Relaxed structures from a DFT study of Na on Ba's site in BaTiO3 (R3m)

They can include metastable forms and reference structures, such as a clean host or a free molecule. Learned potentials proposed many of the starting structures, and made any amorphous part.

A periodic cell (Ba25NaO78Ti26, charge +1), relaxed in r2SCAN with forces of up to 0.13 eV/Å left:
130
Lattice="-2.8399 11.4772 -4.6628 -8.5196 -1.6396 -9.3255 -5.6797 6.5584 9.3255" pbc="T T T"
Na -11.326 9.84 -13.73
O -9.967 9.035 -11.561
O -9.94 4.111 -11.547
Ti -11.379 9.828 -10.619
Ba -8.54 8.188 -9.32
O -8.552 3.201 -9.218
O -9.978 5.749 -9.218
O -11.372 8.175 -9.226
O -12.821 10.678 -9.221
O -9.911 10.681 -9.225
O -7.113 10.657 -9.245
O -14.211 13.091 -9.216
Ti -8.537 1.558 -8.277
Ti -11.367 6.564 -8.234
Ti -8.566 11.474 -8.225
Ba -8.532 4.892 -6.991
Ba -11.37 9.841 -6.982
Ba -5.73 9.795 -6.978
O -8.533 -0.03 -6.909
O -9.994 2.437 -6.911
O -7.079 2.453 -6.895
O -11.364 4.887 -6.902
O -5.692 4.885 -6.878
O -12.828 7.404 -6.871
O -9.927 7.4 -6.899
O -7.147 7.381 -6.888
O -8.527 9.818 -6.895
O -12.766 12.31 -6.887
O -9.947 12.308 -6.884
Ti -11.373 3.263 -5.925
Ti -5.72 3.273 -5.907
Ti -8.533 8.191 -5.904
Ti -11.391 13.118 -5.887
Ba -8.536 1.646 -4.661
Ba -11.34 6.579 -4.674
O -9.921 4.11 -4.567
O -7.129 4.1 -4.556
O -8.532 6.535 -4.563
Ba -5.721 6.537 -4.636
O -12.773 9.034 -4.553
O -9.973 9.036 -4.563
O -7.075 9.048 -4.557
O -4.295 9.053 -4.564
Ba -14.203 11.483 -4.638
O -11.379 11.456 -4.555
Ba -8.573 11.456 -4.627
O -5.715 11.494 -4.564
O -12.835 13.957 -4.564
O -5.683 1.605 -4.537
O -4.23 4.121 -4.523
O -15.638 13.96 -4.543
O -9.931 13.952 -4.544
Ti -8.556 4.92 -3.568
Ti -11.378 9.822 -3.563
Ti -5.656 9.872 -3.6
Ti -14.281 14.792 -3.609
Ti -2.849 4.831 -3.491
O -12.659 5.799 -2.361
Ba -11.373 3.287 -2.306
Ba -5.728 3.29 -2.308
Ba -14.181 8.212 -2.296
Ba -8.524 8.207 -2.321
Ba -2.86 8.204 -2.299
Ba -11.407 13.116 -2.317
Ba -5.693 13.107 -2.281
O -4.114 0.818 -2.226
O -8.53 3.243 -2.223
O -2.776 3.204 -2.239
O -7.072 5.75 -2.226
O -4.278 5.728 -2.209
O -9.93 5.754 -2.232
O -11.348 8.2 -2.227
O -5.677 8.161 -2.225
O -12.827 10.659 -2.224
O -9.928 10.686 -2.225
O -7.137 10.69 -2.214
O -4.252 10.674 -2.239
O -14.223 13.074 -2.217
O -8.531 13.104 -2.219
O -12.757 15.606 -2.223
Ti -11.404 6.533 -1.268
Ti -5.698 6.572 -1.242
Ti -14.221 11.483 -1.238
Ti -8.539 11.479 -1.241
Ti -3.039 1.718 -0.978
O -1.405 2.38 0.022
Ba -8.562 4.935 0.005
Ba -2.855 4.948 0.033
Ba -11.377 9.83 0.011
Ba -5.699 9.84 0.005
Ba -8.552 14.741 0.04
O -4.281 2.466 0.074
O -11.388 4.904 0.071
O -5.698 4.879 0.127
O -12.817 7.369 0.069
O -9.911 7.407 0.12
O -7.125 7.395 0.104
O -4.243 7.397 0.114
O -8.532 9.825 0.11
O -12.774 12.296 0.11
O -9.981 12.312 0.119
O -7.09 12.329 0.13
O -11.372 14.719 0.105
Ti -8.539 8.213 1.08
Ti -11.381 13.108 1.095
Ti -5.677 13.122 1.084
Ti -5.834 3.357 1.21
Ba -11.39 6.562 2.31
Ba -5.701 6.586 2.319
Ba -8.544 11.469 2.349
O -7.107 4.096 2.419
O -4.254 4.097 2.424
O -8.523 6.524 2.442
O -9.966 9.028 2.458
O -7.085 9.049 2.451
O -5.705 11.48 2.45
O -9.94 13.966 2.465
O -7.193 14.064 2.453
O -8.548 16.524 2.45
Ti -5.699 9.867 3.42
Ti -8.61 4.965 3.466
Ti -8.57 14.624 3.589
O -4.255 5.725 4.71
Ba -8.567 8.205 4.666
O -7.077 5.778 4.764
O -5.753 8.209 4.823
O -7.144 10.699 4.782
O -8.54 13.137 4.757
Ti -5.609 6.559 5.649
O -6.421 6.313 7.448

A periodic cell (Ba11NaO36Ti12, charge +1), relaxed in r2SCAN with forces of up to 0.26 eV/Å left:
60
Lattice="-5.6797 6.5584 -4.6628 2.8399 8.198 4.6628 5.6797 6.5584 -4.6628" pbc="T T T"
O -2.825 9.848 -6.987
O 2.845 9.798 -6.958
O -1.389 12.276 -6.961
O 1.442 12.24 -6.905
O 0.019 14.708 -6.944
O 1.479 17.224 -6.921
Ti -0.028 13.089 -6
Ba -2.844 11.452 -4.68
O 2.835 6.527 -4.627
O -4.228 8.895 -4.646
O -1.414 8.976 -4.61
O 1.38 9.012 -4.588
O 4.25 8.972 -4.603
O -0.021 11.424 -4.6
Ba 2.804 11.45 -4.622
O 1.444 13.924 -4.577
O 4.233 13.885 -4.595
O 1.414 18.865 -4.62
O -3.833 7.452 -4.546
O 2.843 16.343 -4.536
Ti -0.032 9.802 -3.627
Ti 2.845 14.703 -3.584
Ti 5.497 9.803 -3.492
Ti -2.901 4.712 -3.33
O -1.455 5.749 -2.354
Ba -0.049 13.074 -2.363
Ba 5.676 13.056 -2.366
O 1.379 5.73 -2.278
O -0.014 8.136 -2.254
Ba 2.807 8.15 -2.331
Ba -2.838 8.211 -2.267
O 4.274 10.587 -2.319
O 1.443 10.662 -2.254
O 2.854 13.048 -2.253
O -2.834 13.105 -2.277
Ba 2.836 17.99 -2.346
O -1.442 10.662 -2.247
O 1.386 15.49 -2.188
O 4.309 15.553 -2.246
Ti -0.007 16.413 -1.416
Ti 0.023 6.546 -1.268
Ti -2.843 11.514 -1.274
Ti 2.708 11.503 -1.167
Ti 5.741 16.199 -1.166
Ba 5.684 9.798 -0.074
Na 8.353 14.54 -0.127
O 0.038 4.752 0.035
O 4.207 7.349 0.017
Ba -0.025 9.783 -0.017
O 2.796 9.804 0.04
O 1.403 12.342 0.03
Ba 2.869 14.72 0.008
O 1.409 7.339 0.054
O 4.309 12.279 0.061
O -1.35 12.402 0.078
Ti 5.72 13.055 1.05
Ti 2.862 8.179 1.072
O 4.323 9.046 2.204
Ba 2.833 11.429 2.334
O 1.413 8.996 2.404

A periodic cell (Ba11NaO36Ti12, charge +1), relaxed in HSE06 with forces of up to 0.10 eV/Å left:
60
Lattice="-5.6797 6.5584 -4.6628 2.8399 8.198 4.6628 5.6797 6.5584 -4.6628" pbc="T T T"
O -2.758 9.821 -6.982
Ba 0.007 9.833 -6.95
O 2.817 9.79 -6.908
O 1.399 12.287 -6.899
O 0.01 14.721 -6.908
O -1.426 12.285 -6.74
O 1.505 17.289 -6.744
Ti -0.015 13.098 -6.005
Ba 2.836 11.477 -4.659
Ba -0.033 16.328 -4.666
O -2.854 6.548 -4.602
O 1.445 8.925 -4.551
O -4.229 9.037 -4.6
O -1.343 9 -4.559
O 4.304 9.019 -4.583
Ba -2.855 11.452 -4.617
O 4.276 13.943 -4.592
O 2.936 6.425 -4.533
O 0.069 11.371 -4.543
O -1.415 13.972 -4.534
O 1.506 13.973 -4.55
O 2.845 16.415 -4.509
Ti 0.047 9.773 -3.633
Ti 5.636 9.756 -3.637
Ti 2.783 14.822 -3.557
Ti 2.597 4.816 -3.292
Ba 0.057 13.094 -2.379
Ba 5.673 13.079 -2.351
Ba -2.886 8.18 -2.341
Ba 2.86 8.156 -2.313
O -1.377 10.621 -2.261
O 1.389 5.706 -2.224
O -1.401 5.767 -2.211
O 0.015 8.125 -2.214
O 1.482 10.627 -2.209
O 4.241 10.625 -2.223
O 2.861 13.034 -2.204
O -2.753 13.059 -2.247
O -1.357 15.607 -2.205
O 1.425 15.553 -2.241
O 4.308 15.569 -2.217
Ti -2.658 11.449 -1.346
Ti 2.86 11.417 -1.286
Ti 5.697 16.398 -1.322
Ti -0.137 6.606 -1.199
Ti -0.075 16.278 -1.173
Ba 0.041 9.802 -0.002
O 6.743 13.541 0.015
Ba 2.801 14.704 -0.008
O 0.003 4.831 0.129
O 1.483 7.365 0.119
O 2.842 9.783 0.126
O -1.476 12.307 0.106
O 1.3 12.329 0.126
O 4.288 12.262 0.159
Ti -0.098 13.109 1.035
Ti 2.839 8.146 1.071
Ba 2.753 11.428 2.339
O 1.393 9.025 2.436
Na 2.967 8.256 4.4

A periodic cell (Ba11NaO36Ti12, charge -1), relaxed in HSE06 with forces of up to 0.16 eV/Å left:
60
Lattice="-5.6797 6.5584 -4.6628 2.8399 8.198 4.6628 5.6797 6.5584 -4.6628" pbc="T T T"
O -2.836 9.782 -6.873
O 2.845 9.783 -6.869
O -1.4 12.303 -6.877
O 1.405 12.307 -6.876
O 0.003 14.743 -6.879
O 1.471 17.25 -6.874
Ti 0.003 13.109 -6.011
Ba 2.843 11.468 -4.681
O -2.832 6.529 -4.557
O 2.84 6.524 -4.555
O -4.281 9.045 -4.564
O 4.289 9.04 -4.561
O 0.002 11.44 -4.553
O 1.461 13.958 -4.553
O 1.396 18.865 -4.562
O -1.38 9.039 -4.532
O 1.384 9.042 -4.528
O 4.229 13.956 -4.54
O 2.844 16.352 -4.533
Ti -0.002 9.833 -3.608
Ti 5.682 9.771 -3.636
Ti 2.836 14.751 -3.608
Ba -2.851 8.204 -2.358
Ba 2.853 8.184 -2.356
Ba -0.009 13.12 -2.347
Ba 5.684 13.103 -2.341
Ba 2.846 18.031 -2.349
O -1.382 5.771 -2.209
O 1.385 5.771 -2.211
O -0.001 8.17 -2.201
O -1.454 10.7 -2.212
O 1.456 10.683 -2.209
O 4.212 10.676 -2.213
O -2.839 13.096 -2.228
O 2.839 13.077 -2.216
O -1.392 15.591 -2.226
O 1.379 15.584 -2.215
O 4.308 15.583 -2.208
Ti -0.002 6.547 -1.276
Ti -2.841 11.521 -1.277
Ti 2.839 11.472 -1.269
Ti -0.038 16.366 -1.278
Ti 5.718 16.367 -1.278
Ba 2.838 4.907 -0.025
Ba 5.682 9.847 -0.019
Ba -0.005 9.852 -0.013
Ba 2.843 14.751 -0.016
O 0 4.872 0.112
O 1.457 7.404 0.128
O 4.22 7.408 0.111
O 2.836 9.809 0.119
O -1.389 12.309 0.105
O 1.376 12.33 0.119
O 4.309 12.325 0.117
Ti -0.053 13.141 1.025
Ti 5.732 13.138 1.026
Ti 2.842 8.191 1.063
Ba 2.844 11.479 2.307
O 1.396 9.034 2.439
Na 2.834 8.18 4.394

A periodic cell (Ba11NaO36Ti12, net moment 1 μB), relaxed in HSE06 with forces of up to 0.12 eV/Å left:
60
Lattice="-5.6797 6.5584 -4.6628 2.8399 8.198 4.6628 5.6797 6.5584 -4.6628" pbc="T T T"
O -2.828 9.79 -6.883
O 2.866 9.763 -6.876
O -1.398 12.302 -6.886
O 1.402 12.305 -6.886
O -0.007 14.725 -6.874
O 1.467 17.234 -6.859
Ti -0.001 13.089 -6.009
Ba 2.851 11.446 -4.697
O -2.847 6.523 -4.574
O 2.849 6.529 -4.563
O -4.288 9.028 -4.56
O 4.301 9.016 -4.559
O 0.003 11.443 -4.564
O 1.471 13.968 -4.553
O 2.843 16.4 -4.573
O 1.423 18.894 -4.6
O -1.378 9.043 -4.534
O 1.387 9.038 -4.542
O 4.214 13.967 -4.544
Ti 0.01 9.832 -3.624
Ti 5.679 9.769 -3.637
Ti 2.834 14.672 -3.568
Ba -2.849 8.165 -2.371
Ba 2.85 8.186 -2.362
Ba -0.01 13.122 -2.336
Ba 5.688 13.088 -2.349
Ba 2.849 18.027 -2.329
O -1.378 5.777 -2.211
O 1.39 5.781 -2.222
O -0.006 8.186 -2.203
O -1.486 10.749 -2.222
O 1.453 10.699 -2.22
O 4.205 10.688 -2.221
O -2.826 13.128 -2.216
O 2.84 13.111 -2.249
O -1.399 15.607 -2.242
O 1.382 15.596 -2.228
O 4.319 15.584 -2.221
Ti 0.007 6.558 -1.287
Ti 2.835 11.473 -1.282
Ti -0.037 16.372 -1.29
Ti 5.726 16.358 -1.286
Ti -2.864 11.32 -1.129
Ba 2.83 4.886 -0.039
Ba 0.006 9.843 -0.006
Ba 5.662 9.829 -0.009
Ba 2.84 14.756 -0.014
O 0.008 4.865 0.114
O 1.452 7.414 0.124
O 4.194 7.39 0.146
O 2.835 9.838 0.089
O -1.384 12.294 0.112
O 1.382 12.337 0.101
O 4.321 12.334 0.1
Ti 2.824 8.258 1.042
Ti -0.05 13.137 1.016
Ti 5.736 13.15 1.014
Ba 2.846 11.503 2.308
O 1.432 8.994 2.445
Na 2.86 8.347 4.549

A periodic cell (Ba11NaO36Ti12, charge +3), relaxed in HSE06 with forces of up to 0.20 eV/Å left:
60
Lattice="-5.6797 6.5584 -4.6628 2.8399 8.198 4.6628 5.6797 6.5584 -4.6628" pbc="T T T"
O 1.443 17.246 -6.955
O -1.405 12.258 -6.918
O 1.41 12.267 -6.947
O -0.002 14.686 -6.88
Ti 0.026 13.035 -6.07
O 1.774 18.964 -4.751
Ba 0.014 6.61 -4.684
Ba 2.844 11.421 -4.709
O 2.841 16.284 -4.661
O -2.82 6.504 -4.6
O 2.867 6.549 -4.57
O -4.271 9.022 -4.62
O -1.364 9.012 -4.578
O 1.399 9.028 -4.577
O 4.308 9.05 -4.605
O 0.006 11.427 -4.608
O 1.473 13.907 -4.564
O 4.27 13.882 -4.619
Ti 0.004 9.844 -3.675
Ti 5.685 9.825 -3.687
Ti -2.67 5.057 -3.502
Ti 2.7 5.119 -3.467
Ti 2.717 14.614 -3.49
Ba 0.016 3.343 -2.353
Ba -2.87 8.101 -2.429
Ba 2.878 8.22 -2.389
O -1.426 5.734 -2.314
O 1.456 5.741 -2.302
O -1.452 10.697 -2.308
Ba -0.011 13.111 -2.344
O 2.847 13.122 -2.28
Ba 5.637 13.119 -2.296
O 1.418 15.526 -2.325
O -1.435 15.576 -2.26
O 4.341 15.574 -2.254
O 0.051 17.925 -2.264
Ba 2.845 17.973 -2.293
O 5.68 17.953 -2.299
O 0.008 8.142 -2.185
O 1.46 10.7 -2.245
O 4.204 10.699 -2.249
Ti 2.827 11.452 -1.319
Ti -0.074 16.38 -1.299
Ti 5.707 16.373 -1.309
Ti -2.847 11.019 -1.222
Ti -0.026 6.723 -1.073
O -2.716 13.048 -0.583
Na -0.068 0.511 -0.055
Ba 2.851 4.895 -0.067
Ba 5.623 9.776 -0.028
Ba 0.003 9.85 0.011
O 2.826 9.871 0.039
O -1.617 12.321 -0.023
O 0.02 4.864 0.062
O 1.394 7.385 0.119
O 1.331 12.314 0.064
O 4.427 12.316 0.084
O 4.091 7.373 0.258
Ti 2.811 8.4 1.036
O 1.451 8.957 2.412

A periodic cell (Ba11NaO36Ti12, charge +2, net moment 1 μB), relaxed in HSE06 with forces of up to 0.11 eV/Å left:
60
Lattice="-5.6797 6.5584 -4.6628 2.8399 8.198 4.6628 5.6797 6.5584 -4.6628" pbc="T T T"
Na 0.075 13.189 -8.981
Ba -0.06 9.873 -6.962
O 2.921 9.69 -6.877
O -2.831 9.823 -6.887
O -1.378 12.334 -6.933
O 1.4 12.299 -6.904
O 0.023 14.74 -6.938
Ti -0.015 13.121 -6.02
Ti 2.596 8.318 -5.697
Ba -0.067 6.567 -4.666
Ba 2.827 11.497 -4.702
O -2.886 6.529 -4.599
O 2.861 6.559 -4.6
O 4.289 8.948 -4.638
O 1.389 9.042 -4.599
O -0.025 11.46 -4.557
O 1.47 13.994 -4.557
O 4.205 13.977 -4.552
O 2.841 16.419 -4.577
O 1.425 18.856 -4.604
O -1.405 9.081 -4.52
Ti 5.653 9.738 -3.699
Ti -0.182 9.966 -3.508
Ti 2.818 14.65 -3.545
Ba 0.01 3.388 -2.361
Ba -2.87 8.18 -2.37
Ba 2.814 8.204 -2.372
Ba 5.568 13.033 -2.366
O 2.813 13.133 -2.271
Ba 0.025 13.152 -2.337
O -1.39 5.801 -2.238
O 1.385 5.815 -2.227
O -0.01 8.2 -2.199
O -4.155 10.746 -2.209
O -1.427 10.743 -2.247
O 1.433 10.706 -2.24
O 4.163 10.684 -2.227
O -2.825 13.219 -2.204
O 1.396 15.632 -2.224
O 4.39 15.564 -2.218
Ti -0.038 6.594 -1.298
Ti 2.781 11.463 -1.288
Ti -0.055 16.412 -1.328
Ti -2.902 11.311 -1.013
Ba 2.768 4.918 -0.051
O 4.268 7.416 -0.007
Ba -0.031 9.858 0.026
Ba 5.68 9.873 -0.046
O 1.38 2.476 0.054
O -0.03 4.85 0.101
O 2.794 9.883 0.097
O -1.415 12.305 0.085
O 1.366 12.352 0.074
O 4.324 12.369 0.093
O 1.478 7.479 0.214
Ti 2.984 8.27 0.906
Ti -0.074 13.166 0.991
Ti 5.708 13.184 0.996
O 4.311 9.088 2.283
O 2.285 7.776 2.833

A periodic cell (Ba11NaO36Ti12, charge +1), relaxed in DD-RSH-CAM with forces of up to 0.13 eV/Å left:
60
Lattice="-5.6797 6.5584 -4.6628 2.8399 8.198 4.6628 5.6797 6.5584 -4.6628" pbc="T T T"
O -2.769 9.826 -6.974
Ba 0.004 9.832 -6.95
O 2.81 9.784 -6.906
O 1.392 12.29 -6.903
O 0.009 14.72 -6.908
O -1.424 12.291 -6.735
O 1.534 17.298 -6.728
Ti -0.016 13.1 -6.013
Ba 2.836 11.479 -4.662
Ba -0.024 16.326 -4.669
O -2.857 6.547 -4.606
O 1.438 8.93 -4.555
O -4.238 9.032 -4.598
O -1.34 9.004 -4.557
O 4.298 9.016 -4.587
Ba -2.857 11.452 -4.616
O 4.281 13.942 -4.588
O 2.911 6.418 -4.521
O 0.072 11.364 -4.544
O -1.415 13.976 -4.534
O 1.52 13.98 -4.546
O 2.865 16.404 -4.508
Ti 5.629 9.745 -3.648
Ti 0.045 9.775 -3.635
Ti 2.799 14.825 -3.563
Ti 2.582 4.816 -3.285
Ba 0.071 13.098 -2.388
Ba 5.682 13.074 -2.352
Ba -2.884 8.182 -2.344
Ba 2.857 8.158 -2.315
O -1.36 10.624 -2.267
O 1.382 5.705 -2.216
O -1.399 5.776 -2.203
O 0.016 8.12 -2.21
O 1.494 10.628 -2.209
O 4.242 10.622 -2.217
O 2.869 13.023 -2.196
O -2.741 13.057 -2.249
O -1.353 15.61 -2.206
O 1.42 15.559 -2.24
O 4.308 15.568 -2.214
Ti -2.632 11.453 -1.351
Ti 2.868 11.413 -1.289
Ti 5.69 16.402 -1.323
Ti -0.134 6.608 -1.203
Ti -0.078 16.279 -1.179
Ba 0.05 9.802 -0.003
O 6.712 13.544 0.031
Ba 2.794 14.705 -0.013
O 0 4.817 0.135
O 1.492 7.368 0.126
O 2.844 9.777 0.127
O -1.473 12.306 0.101
O 1.286 12.338 0.134
O 4.282 12.261 0.173
Ti -0.106 13.117 1.029
Ti 2.846 8.147 1.068
Ba 2.743 11.427 2.334
O 1.383 9.029 2.439
Na 2.942 8.241 4.361

A periodic cell (Ba11NaO36Ti12, charge -1), relaxed in DD-RSH-CAM:
60
Lattice="-5.6797 6.5584 -4.6628 2.8399 8.198 4.6628 5.6797 6.5584 -4.6628" pbc="T T T"
O -2.837 9.776 -6.869
O 2.84 9.777 -6.866
O -1.394 12.307 -6.881
O 1.4 12.309 -6.881
O 0.004 14.736 -6.884
O 1.477 17.25 -6.867
Ti 0.004 13.11 -6.015
Ba 2.845 11.467 -4.677
O -2.833 6.526 -4.56
O 2.839 6.52 -4.556
O 4.29 9.04 -4.56
O 0.001 11.43 -4.555
O 1.47 13.96 -4.554
O 1.392 18.867 -4.565
O -1.376 9.041 -4.525
O 1.378 9.042 -4.523
O 4.224 13.956 -4.536
O 2.847 16.346 -4.524
Ti -0.002 9.835 -3.607
Ti 5.681 9.771 -3.642
Ti 2.837 14.749 -3.608
Ba -2.845 8.207 -2.354
Ba 2.848 8.192 -2.354
Ba -0.007 13.121 -2.366
Ba 5.687 13.103 -2.355
Ba 2.843 18.025 -2.347
O -1.378 5.777 -2.205
O 1.38 5.777 -2.206
O -0.002 8.165 -2.198
O -1.454 10.703 -2.206
O 1.456 10.685 -2.203
O 4.208 10.676 -2.205
O -2.836 13.092 -2.23
O 2.84 13.073 -2.209
O -1.389 15.592 -2.229
O 1.374 15.584 -2.21
O 4.311 15.584 -2.201
Ti -0.003 6.552 -1.274
Ti -2.84 11.525 -1.28
Ti 2.838 11.473 -1.272
Ti -0.039 16.367 -1.282
Ti 5.721 16.367 -1.281
Ba 2.837 4.91 -0.019
Ba -0.003 9.844 -0.008
Ba 5.685 9.841 -0.016
Ba 2.841 14.752 -0.014
O 1.396 2.487 0.099
O 0 4.862 0.113
O 1.461 7.405 0.127
O 4.211 7.413 0.108
O 2.837 9.808 0.124
O -1.384 12.311 0.103
O 1.367 12.334 0.119
O 4.317 12.328 0.118
Ti -0.053 13.146 1.022
Ti 5.734 13.14 1.023
Ti 2.84 8.194 1.06
Ba 2.84 11.482 2.305
O 1.393 9.035 2.438
Na 2.833 8.182 4.369

A periodic cell (Ba11NaO36Ti12, net moment 1 μB), relaxed in DD-RSH-CAM with forces of up to 0.12 eV/Å left:
60
Lattice="-5.6797 6.5584 -4.6628 2.8399 8.198 4.6628 5.6797 6.5584 -4.6628" pbc="T T T"
Ba 0.009 9.82 -6.983
O -2.828 9.78 -6.879
O 2.868 9.753 -6.871
O -1.393 12.301 -6.889
O 1.4 12.302 -6.888
O -0.004 14.713 -6.88
O 1.474 17.225 -6.851
Ti 0.001 13.081 -6.015
Ba 2.853 11.442 -4.701
O -2.849 6.521 -4.575
O 2.855 6.525 -4.564
O -4.289 9.027 -4.56
O 4.307 9.017 -4.561
O 0.001 11.44 -4.561
O 2.842 16.394 -4.571
O 1.42 18.877 -4.598
O -1.372 9.044 -4.524
O 1.382 9.042 -4.534
O 1.477 13.968 -4.547
O 4.209 13.968 -4.534
Ti 0.011 9.836 -3.623
Ti 5.684 9.772 -3.643
Ti 2.832 14.663 -3.564
Ba -2.846 8.153 -2.371
Ba 2.851 8.183 -2.37
Ba 5.686 13.086 -2.352
Ba -0.017 13.122 -2.342
O 2.838 13.114 -2.253
O -1.37 5.785 -2.208
O 1.384 5.791 -2.218
O -0.006 8.186 -2.201
O -1.498 10.744 -2.207
O 1.455 10.707 -2.215
O 4.193 10.691 -2.216
O -2.832 13.13 -2.212
O -1.397 15.617 -2.249
O 1.375 15.593 -2.225
O 4.325 15.583 -2.217
Ti 0.011 6.568 -1.288
Ti 2.832 11.473 -1.283
Ti 5.736 16.35 -1.292
Ti -0.04 16.371 -1.292
Ti -2.867 11.296 -1.114
Na 0.029 0.198 -0.125
Ba 2.833 4.883 -0.044
Ba 0.003 9.843 -0.003
Ba 5.657 9.82 -0.013
Ba 2.844 14.756 -0.017
O 0.01 4.856 0.118
O 1.452 7.423 0.123
O 4.179 7.4 0.146
O 2.829 9.845 0.082
O -1.384 12.287 0.114
O 1.377 12.342 0.1
O 4.332 12.34 0.103
Ti 2.819 8.273 1.034
Ti -0.056 13.139 1.003
Ti 5.748 13.15 1.004
Ba 2.848 11.517 2.301
O 1.434 9.001 2.435

A periodic cell (Ba11NaO36Ti12, charge +3), relaxed in DD-RSH-CAM with forces of up to 0.14 eV/Å left:
60
Lattice="-5.6797 6.5584 -4.6628 2.8399 8.198 4.6628 5.6797 6.5584 -4.6628" pbc="T T T"
O 1.416 12.253 -6.956
O -2.79 9.728 -6.913
O -1.4 12.254 -6.92
O -0.001 14.665 -6.871
O 1.442 17.222 -6.948
Ti 0.042 13.016 -6.087
O 1.804 18.953 -4.783
Ba 0.015 6.609 -4.69
Ba 2.855 11.417 -4.707
Ba -2.823 11.454 -4.725
O 2.834 16.269 -4.659
O -2.819 6.498 -4.603
O 2.864 6.557 -4.561
O -4.273 9.02 -4.619
O -1.351 9.012 -4.579
O 1.395 9.035 -4.577
O 4.318 9.05 -4.602
O 0.004 11.423 -4.616
O 1.469 13.893 -4.562
O 4.261 13.881 -4.615
Ti 0.006 9.847 -3.673
Ti 5.697 9.822 -3.694
Ti -2.652 5.062 -3.497
Ti 2.698 5.137 -3.454
Ti 2.718 14.598 -3.509
Ba 0.02 3.359 -2.35
Ba -2.863 8.096 -2.438
Ba 2.882 8.234 -2.389
O -1.432 5.733 -2.323
O 1.458 5.759 -2.289
O -1.459 10.693 -2.304
Ba -0.024 13.116 -2.346
O 2.843 13.125 -2.282
Ba 5.624 13.114 -2.292
O 1.408 15.528 -2.328
O 5.687 17.946 -2.288
Ba 2.839 17.962 -2.298
O 0.003 8.139 -2.181
O 1.457 10.71 -2.249
O 4.193 10.704 -2.238
O 4.35 15.577 -2.246
Ti 2.811 11.456 -1.325
Ti -0.07 16.378 -1.308
Ti 5.706 16.371 -1.304
Ti -2.852 10.999 -1.215
Ti -0.015 6.733 -1.072
O -2.684 13.026 -0.587
Na -0.06 0.509 -0.092
Ba 5.61 9.768 -0.028
Ba -0.001 9.858 0.008
O 2.817 9.891 0.036
O -1.61 12.299 -0.019
O 0.025 4.86 0.069
O 1.368 7.406 0.11
O 1.339 12.318 0.064
O 4.451 12.334 0.103
O 4.047 7.383 0.292
Ti 2.791 8.428 1.043
O 1.447 8.959 2.411
O 4.236 9.045 2.394

A periodic cell (Ba11NaO36Ti12, charge +2, net moment 1 μB), relaxed in DD-RSH-CAM with forces of up to 0.13 eV/Å left:
60
Lattice="-5.6797 6.5584 -4.6628 2.8399 8.198 4.6628 5.6797 6.5584 -4.6628" pbc="T T T"
Na 0.061 13.182 -8.985
Ba -0.062 9.869 -6.96
O 2.913 9.676 -6.866
O -2.832 9.815 -6.885
O -1.38 12.334 -6.934
O 1.389 12.305 -6.909
O 0.016 14.736 -6.949
Ti -0.024 13.125 -6.029
Ti 2.585 8.317 -5.686
Ba -0.07 6.569 -4.664
Ba 2.826 11.496 -4.711
O -2.894 6.525 -4.604
O 2.859 6.559 -4.595
O 1.379 9.044 -4.586
O 4.279 8.951 -4.631
O -0.03 11.458 -4.554
O 1.482 13.996 -4.556
O 2.849 16.416 -4.571
O 1.427 18.863 -4.601
O -1.404 9.088 -4.509
O 4.21 13.976 -4.543
Ti 5.643 9.724 -3.707
Ti -0.182 9.966 -3.506
Ti 2.821 14.653 -3.549
Ba 0.005 3.396 -2.373
Ba -2.879 8.184 -2.377
Ba 2.803 8.2 -2.371
Ba 5.568 13.024 -2.367
Ba 0.033 13.15 -2.344
O 2.81 13.133 -2.271
O -1.392 5.809 -2.233
O 1.372 5.818 -2.213
O -0.016 8.196 -2.189
O -1.423 10.741 -2.236
O 1.436 10.715 -2.235
O 4.153 10.691 -2.222
O -4.135 10.751 -2.192
O -2.799 13.212 -2.214
O 1.39 15.628 -2.221
O 4.384 15.564 -2.206
Ti -0.045 6.597 -1.302
Ti 2.782 11.467 -1.292
Ti -0.063 16.406 -1.338
Ti -2.887 11.307 -1.008
Ba 2.762 4.91 -0.052
Ba 5.69 9.88 -0.055
O 1.365 2.469 0.04
O 4.28 7.423 -0.018
Ba -0.029 9.862 0.026
O -0.033 4.832 0.106
O 2.802 9.886 0.09
O -1.411 12.306 0.091
O 1.354 12.36 0.081
O 4.336 12.38 0.097
O 1.502 7.492 0.224
Ti 3.007 8.28 0.895
Ti -0.084 13.176 0.99
Ti 5.72 13.184 0.991
O 4.318 9.089 2.269
O 2.31 7.754 2.811
